C4H10K2O12P4Zn2 (space group P-1) | r2SCAN+rVV10 | pressure derivative of the band gap: 100 meV/GPa | computed derivative of the band gap with respect to ln V: -3.91 eV | computed V(∂Eg^dir/∂V): -3.91 eV | modulus of hydrostatic compression: 39.0 GPa
stannite-type copper zinc silicon selenide | r²SCAN | pressure derivative of the band gap: 60.1 meV/GPa | computed derivative of the band gap with respect to ln V: -4.32 eV | computed V(∂Eg^dir/∂V): -4.32 eV | modulus of hydrostatic compression: 71.9 GPa
X1-lutetium monosilicate | r²SCAN | pressure derivative of the band gap: 48.1 meV/GPa | computed derivative of the band gap with respect to ln V: -5.09 eV | modulus of hydrostatic compression: 106 GPa [measured: Lu2SiO5 (C2/c): bulk modulus 135 GPa]
Ag3RhF6 (space group P21/c) | r²SCAN | pressure derivative of the band gap: 5.0 meV/GPa | computed derivative of the band gap with respect to ln V: -0.26 eV | computed V(∂Eg^dir/∂V): -0.26 eV | modulus of hydrostatic compression: 52.2 GPa
ZnGa2Se3S (space group P1) | r²SCAN | pressure derivative of the band gap: 76.6 meV/GPa | computed derivative of the band gap with respect to ln V: -3.52 eV | computed V(∂Eg^dir/∂V): -3.52 eV | modulus of hydrostatic compression: 45.9 GPa
LiAgIn2Se4 (space group I-4) | r2SCAN+rVV10 | pressure derivative of the band gap: 53.2 meV/GPa | computed derivative of the band gap with respect to ln V: -2.29 eV | computed V(∂Eg^dir/∂V): -2.29 eV | modulus of hydrostatic compression: 43.1 GPa
C18H15Cl6NO5 (space group P1) | r2SCAN+rVV10 | pressure derivative of the band gap: -58.0 meV/GPa | computed derivative of the band gap with respect to ln V: 0.72 eV | computed V(∂Eg^dir/∂V): 0.64 eV | modulus of hydrostatic compression: 12.4 GPa
Pb3O(OH)2I2 (space group C2/m) | r²SCAN | pressure derivative of the band gap: -165 meV/GPa | computed derivative of the band gap with respect to ln V: 2.25 eV | computed V(∂Eg^dir/∂V): 1.64 eV | modulus of hydrostatic compression: 13.6 GPa
SrBi2IrO6 (space group P21/c) | r²SCAN | pressure derivative of the band gap: -37.7 meV/GPa | computed derivative of the band gap with respect to ln V: 2.81 eV | computed V(∂Eg^dir/∂V): 2.55 eV | logarithmic derivative of the magnetic moment with respect to volume: -0.05 | modulus of hydrostatic compression: 74.4 GPa
ZnGa2VO6 (space group C2/c) | r2SCAN+U | pressure derivative of the band gap: 7.8 meV/GPa | computed derivative of the band gap with respect to ln V: -0.97 eV | computed V(∂Eg^dir/∂V): -0.94 eV | logarithmic derivative of the magnetic moment with respect to volume: 0.05 | modulus of hydrostatic compression: 125 GPa
Ag2GeTe2Se (space group Cmc21) | r2SCAN+rVV10 | pressure derivative of the band gap: 33.0 meV/GPa | computed derivative of the band gap with respect to ln V: -1.59 eV | computed V(∂Eg^dir/∂V): -1.62 eV | modulus of hydrostatic compression: 48.1 GPa
Cr2Ti7O17 (space group P-1) | r2SCAN+U | pressure derivative of the band gap: -9.1 meV/GPa | computed derivative of the band gap with respect to ln V: 1.89 eV | computed V(∂Eg^dir/∂V): 1.27 eV | logarithmic derivative of the magnetic moment with respect to volume: 0.22 | modulus of hydrostatic compression: 208 GPa
Ba3Sc2O6 (space group I4/mmm) | r²SCAN | pressure derivative of the band gap: 10.6 meV/GPa | computed derivative of the band gap with respect to ln V: -1.08 eV | computed V(∂Eg^dir/∂V): -1.08 eV | modulus of hydrostatic compression: 102 GPa
NaFeAs (sodium iron arsenide) (space group P4/nmm) | r²SCAN | pressure derivative of the band gap: -33.7 meV/GPa | computed derivative of the band gap with respect to ln V: 1.58 eV | computed V(∂Eg^dir/∂V): 1.96 eV | logarithmic derivative of the magnetic moment with respect to volume: 0.33 | modulus of hydrostatic compression: 46.8 GPa [measured: bulk modulus 52.3 GPa (powder, synchrotron X-ray diffraction below 2.1 GPa)]
Ba2GeTe4 (space group Ama2) | r2SCAN+rVV10 | pressure derivative of the band gap: -124 meV/GPa | computed derivative of the band gap with respect to ln V: 2.75 eV | computed V(∂Eg^dir/∂V): 2.31 eV | modulus of hydrostatic compression: 22.2 GPa
Li2RuF6 (space group P42/mnm) | r²SCAN | pressure derivative of the band gap: -4.9 meV/GPa | computed derivative of the band gap with respect to ln V: 0.28 eV | computed V(∂Eg^dir/∂V): 0.13 eV | logarithmic derivative of the magnetic moment with respect to volume: 0.03 | modulus of hydrostatic compression: 56.3 GPa
C6H6CdN10O2S (space group P-1) | r2SCAN+rVV10 | pressure derivative of the band gap: 42.5 meV/GPa | computed derivative of the band gap with respect to ln V: -0.65 eV | computed V(∂Eg^dir/∂V): -0.55 eV | modulus of hydrostatic compression: 15.4 GPa
Sr2CrVO6 (space group Fm-3m) | r2SCAN+U | pressure derivative of the band gap: -14.2 meV/GPa | computed derivative of the band gap with respect to ln V: 2.64 eV | computed V(∂Eg^dir/∂V): 1.99 eV | logarithmic derivative of the magnetic moment with respect to volume: 0.34 | modulus of hydrostatic compression: 185 GPa
BaAl4O7 (space group Pnma) | r²SCAN | pressure derivative of the band gap: 74.5 meV/GPa | computed derivative of the band gap with respect to ln V: -2.88 eV | computed V(∂Eg^dir/∂V): -5.29 eV | modulus of hydrostatic compression: 38.7 GPa
Gd3CdAlS7 (space group P63) | r²SCAN | pressure derivative of the band gap: 16.8 meV/GPa | computed derivative of the band gap with respect to ln V: -0.99 eV | computed V(∂Eg^dir/∂V): -1.05 eV | logarithmic derivative of the magnetic moment with respect to volume: 0.01 | modulus of hydrostatic compression: 59.0 GPa
Ba3Al2HfO8 (space group P-3m1) | r²SCAN | pressure derivative of the band gap: 28.6 meV/GPa | computed derivative of the band gap with respect to ln V: -3.21 eV | computed V(∂Eg^dir/∂V): -2.79 eV | modulus of hydrostatic compression: 112 GPa
C22H30N2O12 (space group P-1) | r2SCAN+rVV10 | pressure derivative of the band gap: -17.1 meV/GPa | computed derivative of the band gap with respect to ln V: 0.28 eV | computed V(∂Eg^dir/∂V): 0.31 eV | modulus of hydrostatic compression: 16.6 GPa
C4H7N2O3PZn (space group P212121) | r2SCAN+rVV10 | pressure derivative of the band gap: -26.0 meV/GPa | computed derivative of the band gap with respect to ln V: 0.50 eV | computed V(∂Eg^dir/∂V): 0.47 eV | modulus of hydrostatic compression: 19.1 GPa
cadmium thiochromite thiospinel | r²SCAN | pressure derivative of the band gap: -30.3 meV/GPa | computed derivative of the band gap with respect to ln V: 2.71 eV | computed V(∂Eg^dir/∂V): 2.61 eV | logarithmic derivative of the magnetic moment with respect to volume: 0.38 | modulus of hydrostatic compression: 89.4 GPa